r²SCAN predicts that Th<sub>2</sub>NiSi<sub>3</sub> [P-6m2] has a cell volume per atom of 19.8 A^3/atom. r2SCAN+rVV10 predicts that SrCuTeF [P4/nmm] has a cell volume per atom of 20.3 A^3/atom. HSE06 predicts that InAl3P4 [P-43m] has a cell volume per atom of 21.7 A^3/atom. r2SCANh gives Pb<sub>2</sub>Ti<sub>3</sub>O<sub>8</sub> [P2<sub>1</sub>/m] a cell volume per atom of 13.5 A^3/atom. r2SCAN+U gives Ni3SeO6 [R3] a cell volume per atom of 9.7 A^3/atom. HSE06 predicts that SmScSe3 [Cmcm] has a cell volume per atom of 24.1 A^3/atom. r2SCANh gives Cu<sub>3</sub>MgFe<sub>2</sub>O<sub>8</sub> [C2/m] a cell volume per atom of 10.1 A^3/atom. r²SCAN predicts that Ba<sub>2</sub>MnO<sub>3</sub> [C2/c] has a cell volume per atom of 17.4 A^3/atom. Experiment gives Ba2MnO3 (Cc) a volume of 17.88 Å³/atom (diffraction).